Calculated properties

r2SCAN predicts that TlPb3PrTe5 (R3m) has an atomic volume of 36.6 Å3/atom.

r2SCAN predicts that CuNi2F6 (P42/mnm) has a formation energy from the elements of -2.10 eV/atom.

HSE06 predicts that rock salt TlI has a computed minimum direct energy gap of 2.59 eV. In the lab, TlI (Cmcm) shows a band gap of 2.87 eV (single crystal, 2 K, polarised reflectance).

PBEsol gives MgNi3B2 (P6222) a theoretical density of 6.29 g/cm³ and a Fermi-level density of states of 0.24 per eV per atom.

r2SCAN gives Sr2ReO5 (C2/m) (remark: the magnetic order is undecided) a net magnetic moment μ of 0.00 μB per atom.

r2SCAN+rVV10 predicts that SrHBr (P4/nmm) has an atomic volume of 21.3 Å3/atom. When it is measured, the volume is 21.99 Å³/atom (diffraction).

r2SCANh predicts that LuBO3 (P21/m) has a computed minimum direct energy gap of 6.14 eV, a theoretical density of 7.24 g/cm³ and an energy above the lowest-energy combination of other phases of 103 meV/atom. Measurements on LuBO3 (phase not stated) find a density of 6.9 g/cm³.

r2SCAN+rVV10 predicts that Tl2TiF6 (P-3m1) has an atomic volume of 15.6 Å3/atom.